At the PBEsol level, SiSn (Pm) shows a volume of 27.7 Å³/atom. At the PET-OMAD-S (machine-learned potential) level, MgIn₃ (R3̄m) shows a volume of 23.8 Å³/atom. According to vdW-DF-C09, NbSTe (R3m) has a volume of 22.4 Å³/atom. At the r2SCAN level, NaTaO₃ (R3c) shows a volume of 11.8 Å³/atom. In experiments on NaTaO3 (Pnma), the volume is 11.74 Å³/atom (diffraction).